According to r²SCAN, NbW (Cmmm) has a softest optical mode frequency at q = 0 (negative if unstable) of 169.3 cm⁻¹.

According to rev-vdW-DF2, Ge2SbAlSe5 (P3m1) (+1.6% (0001) biaxial strain) has a strain energy of 3.804 meV per atom and an average in-plane stress (tensile positive) of 1.628 GPa.

According to rev-vdW-DF2, wurtzite CdS (P63mc) (under 3 GPa pressure) has an average volume per atom of 24.9 Å^3/atom. In experiments on CdS (P63mc) at ambient pressure, the volume is 25.12 Å³/atom (diffraction).

According to PBE, a sheet of Ta2PdS6 has a calculated energy gap of 0.00 eV.

At the PET-OMat-S (machine-learned potential) level, SmLaCrGa6 (F-43m) shows a softest optical mode frequency at q = 0 (negative if unstable) of 68.71 cm⁻¹.

According to rev-vdW-DF2, h-BN (P63/mmc) (-4.5% (0001) biaxial strain) has a unit-cell edge length a of 2.399 Å, a cell parameter along the c axis of 6.532 Å, a D_calc of 2.532 g/cc, a mean nearest-neighbour (NN) spacing of 1.385 Å, a d_min(B–first shell) of 1.385 Å and a longest B bond length in the first coordination shell of 1.385 Å. Experimentally, unstrained BN (graphite-like, P63/mmc) has a density of 2.25 g/cm³ (crystal specific gravity). Experimentally, unstrained BN (hexagonal (h-BN), P63/mmc) has a = 2.504, c = 6.661 Å.

At the PBE level, hcp Tm ([11-20] axis strained by -3%, remaining dimensions unchanged) shows a net spin moment of 1.15 Bohr magnetons per atom. In the lab, unstrained Tm (P63/mmc) shows a saturation moment per atom of 7.14 μB.

At the PET-OMAD-S+D3(BJ) (machine-learned potential) level, ScInO3 (R3c) (+1.5% equibiaxial strain in (10-10), other strain components zero) shows a strain energy of 6.134 meV per atom and an average in-plane stress (tensile positive) of 5.282 GPa.

According to revTPSS, CaSnTi2O6 (P4/mmm) (remark: doubtful) has an effective mass of electrons of 0.62 m_e.

According to PBEsol, L21 MnPd2Ge (+1.5% (001) biaxial strain) has a D_calc of 9.846 g/cc, a mean nearest-neighbour (NN) spacing of 2.653 Å, a d_min(Pd–first shell) of 2.653 Å, a longest Pd bond length in the first coordination shell of 2.653 Å and a (001) out-of-plane strain of -2.817 %.

At the optB88-vdW level, Y2Ni8GaAl (Cmmm) (remark: doubtful: it includes the strain energy of another functional's geometry) shows an enthalpy of formation of -0.53 eV/atom.

According to LDA, BiVSe4 (P-6m2) has a net spin moment of 0.12 Bohr magnetons per atom.

According to MACE-MPA-0 (machine-learned potential), GeSi2 (C2/m) (+1.2% uniaxial strain along [100]) has a softest optical mode frequency at q = 0 (negative if unstable) of 109.9 cm⁻¹.

At the PBE level, Sc5GaN6 (C2/m) shows a harmonic average of the effective mass of holes over crystal directions of 0.449 m_e.

At the PBEsol level, T1-phase NaNbO3 (Cmcm) (-4.5% equibiaxial strain in (001), other strain components zero) shows an effective mass of electrons of 0.44 m_e.

According to PBE+D3(BJ), In2S3 (R-3m) (uniaxially strained by -1% along [1-100]) has a cell parameter along the c axis of 26.44 Å, a D_calc of 4.917 g/cc, a mean nearest-neighbour (NN) spacing of 2.572 Å, a d_min(In–first shell) of 2.515 Å, a longest In bond length in the first coordination shell of 2.834 Å and a mean lateral strain ε_lat of 0.317 %. As measured, unstrained In2S3 (β, I41/amd) has a density of 4.63 g/cm³ (300 K).

According to rev-vdW-DF2, HfZrNbN3 (Imm2) (+1.6% (001) biaxial strain) has an average volume per atom of 11.6 Å^3/atom.

According to SevenNet-l3i5 (machine-learned potential), B3P2As (Cmc21) (remark: without LO-TO splitting) has a top zone-centre optical mode of 729 cm⁻¹.

According to r²SCAN, Rb2Co3HfF12 (R-3m) has a highest spin magnetic moment among all atomic sites of 2.750 μB.

At the r²SCAN level, WTi3Si4 (Pmm2) (under 6 GPa pressure) shows a unit-cell edge length a of 2.946 Å, a lattice constant b of 8.094 Å, a cell parameter along the c axis of 4.773 Å, a D_calc of 6.417 g/cc, a mean nearest-neighbour (NN) spacing of 2.596 Å and a d_min(W–first shell) of 2.579 Å.

According to PBEsol, FeNiB (Ima2) has a net spin moment of 0.68 Bohr magnetons per atom.

At the PBE level, TiNbMoN3 (Imm2) shows an average volume per atom of 10.2 Å^3/atom.

At the PBE level, Sc2LaAlO6 (R3) (at 12 GPa) shows an average volume per atom of 11.5 Å^3/atom.

According to LDA, Li3Ga (Fm-3m) (fixed Li3Ag cell) has a C44 of 33.78 GPa, a ν (Hill average) of 0.228, a longitudinal sound speed in the polycrystalline material of 4.596 km/s, a speed of sound (shear waves, polycrystal) of 2.729 km/s and a Debye temperature from elastic wave velocities of 363.7 K.